Computed values

Crystal, Symmetry, Case, observed, Method, Remark, Result
ordered NiGe0.5Si0.5, Pmc21, +2% equibiaxial strain in (010), -, DFT (PBEsol), -, D(E) averaged from about 0.2 eV below to about 0.2 eV above EF 0.260 states/eV per atom; E_strain 7.732 meV/atom; mean biaxial stress (tension positive) 4.809 GPa
ordered Ni2Sn0.5Si0.5, P-6m2, -, -, DFT (PBEsol), -, D(E) averaged from about 0.2 eV below to about 0.2 eV above EF 0.574 states/eV per atom
CoPt3Cu3, Imm2, +2.25% equibiaxial strain in (001), -, DFT (PBEsol), -, D(E) averaged from about 0.2 eV below to about 0.2 eV above EF 1.198 states/eV per atom; spin polarisation near the Fermi level -42.72 %; maximum local spin moment 1.758 μ_B; E_strain 10.21 meV/atom; mean biaxial stress (tension positive) 5.842 GPa
Ni4SiGe3, Pm, +1.2% shear strain between [001] and [010], -, DFT (PBEsol), -, D(E) averaged from about 0.2 eV below to about 0.2 eV above EF 0.271 states/eV per atom; E_strain 0.504 meV/atom; shearing stress (τ) 1.085 GPa
HfCoNiSi2, I-4m2, -, -, DFT-LDA, -, D(E) averaged from about 0.2 eV below to about 0.2 eV above EF 0.759 states/eV per atom
Hf4ZnSn, C2/m, -1.5% equibiaxial strain in (001), -, DFT (PBEsol), -, D(E) averaged from about 0.2 eV below to about 0.2 eV above EF 0.475 states/eV per atom; E_strain 4.238 meV/atom; mean biaxial stress (tension positive) -2.069 GPa
Ta2WCN2, Pm, "uniaxially strained by +3.6% along [001], zero transverse strain", -, optB88-vdW, -, D(E) averaged from about 0.2 eV below to about 0.2 eV above EF 0.155 states/eV per atom
TiWSe5, I4mm, -, -, DFT (PBE), -, D(E) averaged from about 0.2 eV below to about 0.2 eV above EF 0.637 states/eV per atom
ordered Ta0.5Nb0.5P, Pmm2, -, -, DFT (PBEsol), -, D(E) averaged from about 0.2 eV below to about 0.2 eV above EF 0.187 states/eV per atom
AgCuN, P63/mmc, started as P63/mmc, -, PBE+D2, -, D(E) averaged from about 0.2 eV below to about 0.2 eV above EF 0.619 states/eV per atom
Rb3Y2P3, R-3m, -, -, DFT (r2SCAN), -, D(E) averaged from about 0.2 eV below to about 0.2 eV above EF 0.374 states/eV per atom
Hg3Sb, Pmmm, -, -, PBE+D3(BJ), -, D(E) averaged from about 0.2 eV below to about 0.2 eV above EF 0.426 states/eV per atom; average vF 9.110 10⁵ m/s
TiTa2, Fd-3m, on the lattice of HfTa2, -, WC, -, D(E) averaged from about 0.2 eV below to about 0.2 eV above EF 1.947 states/eV per atom; spin polarisation near the Fermi level -32.93 %; maximum local spin moment 0.607 μ_B
HfVCN, R3m, -, -, LAK, -, D(E) averaged from about 0.2 eV below to about 0.2 eV above EF 0.406 states/eV per atom; average vF 4.342 10⁵ m/s
La3Al, Pm-3m, same cell size and shape as La3Sn, -, PBE+D3(BJ), -, D(E) averaged from about 0.2 eV below to about 0.2 eV above EF 1.297 states/eV per atom
LiPt2CuO6, R32, -, -, DFT (r2SCAN), -, D(E) averaged from about 0.2 eV below to about 0.2 eV above EF 0.347 states/eV per atom; spin polarisation near the Fermi level -78.40 %; maximum local spin moment 0.586 μ_B
KNaVF6, F-43m, -, -, PBE+U, -, D(E) averaged from about 0.2 eV below to about 0.2 eV above EF 0.822 states/eV per atom; spin polarisation near the Fermi level 100 %; maximum local spin moment 1.118 μ_B
Al3NPSb, Cm, -, -, MS2, -, D(E) averaged from about 0.2 eV below to about 0.2 eV above EF 0.137 states/eV per atom
HfSnS4, P-4m2, -, -, DFT (PBE), doubtful, D(E) averaged from about 0.2 eV below to about 0.2 eV above EF 0.096 states/eV per atom
Sr2TiNbO6, P4/mmm, on the lattice of Sr2ZrNbO6, -, DFT (PBEsol), "doubtful: the k-mesh, or the interpolation on it, may be too coarse", D(E) averaged from about 0.2 eV below to about 0.2 eV above EF 0.235 states/eV per atom
HfWZr2Si4, Pm, "uniaxially strained by -3% along [010], zero transverse strain", -, DFT (PBEsol), -, D(E) averaged from about 0.2 eV below to about 0.2 eV above EF 0.432 states/eV per atom; E_strain 11.77 meV/atom; axial stress under uniaxial loading (tensile positive) -8.160 GPa
ReSTe, R3m, at 2 GPa, -, rev-vdW-DF2, -, D(E) averaged from about 0.2 eV below to about 0.2 eV above EF 0.760 states/eV per atom; average vF 3.137 10⁵ m/s
SiTa, I-4m2, -, -, PW91, -, D(E) averaged from about 0.2 eV below to about 0.2 eV above EF 0.538 states/eV per atom
TiReSe4, P-6m2, pressurized to 1 GPa, -, DFT-LDA, -, D(E) averaged from about 0.2 eV below to about 0.2 eV above EF 0.770 states/eV per atom; maximum local spin moment 0.000 μ_B
InGeSbTe4, I-4m2, -, -, DFT (PBE), -, D(E) averaged from about 0.2 eV below to about 0.2 eV above EF 0.379 states/eV per atom
HfTa2Mo2C5, C2/m, shear strain of +1.5% between the [100] and [010] directions, -, DFT (r2SCAN), -, D(E) averaged from about 0.2 eV below to about 0.2 eV above EF 0.280 states/eV per atom
ordered Ta0.5Nb0.5Co2, F-43m, +1% strain applied along the [001] axis, -, DFT (PBEsol), -, D(E) averaged from about 0.2 eV below to about 0.2 eV above EF 1.512 states/eV per atom; spin polarisation near the Fermi level -8.40 %; maximum local spin moment 0.204 μ_B; E_strain 1.032 meV/atom; axial stress under uniaxial loading (tensile positive) 2.843 GPa
Fe2P, Fm-3m, -, "Fe2P (P-62m): ordered moment 0.92 μB (single crystal, for Fe, 77 K, polarized neutron diffraction at liquid-nitrogen temperature)", PW91, -, D(E) averaged from about 0.2 eV below to about 0.2 eV above EF 1.060 states/eV per atom; average vF 3.440 10⁵ m/s; spin polarisation near the Fermi level -60.18 %; maximum local spin moment 0.998 μ_B
CsCl-type BeNi, -, -0.8% equibiaxial strain in (001), -, DFT (PBE), -, D(E) averaged from about 0.2 eV below to about 0.2 eV above EF 0.467 states/eV per atom; average vF 4.664 10⁵ m/s; E_strain 0.401 meV/atom; mean biaxial stress (tension positive) -0.962 GPa
NbSnSe4, -, 2D form, -, DFT (PBE), -, D(E) averaged from about 0.2 eV below to about 0.2 eV above EF 0.450 states/eV per atom
AuCu3-type LaPd3, -, "under biaxial strain of -3% in the (001) plane, other dimensions fixed", -, DFT (PBEsol), doubtful, D(E) averaged from about 0.2 eV below to about 0.2 eV above EF 0.230 states/eV per atom
TiIrGe2, Pmn21, on the lattice of TiNiGe2, -, DFT (PBE), -, D(E) averaged from about 0.2 eV below to about 0.2 eV above EF 0.543 states/eV per atom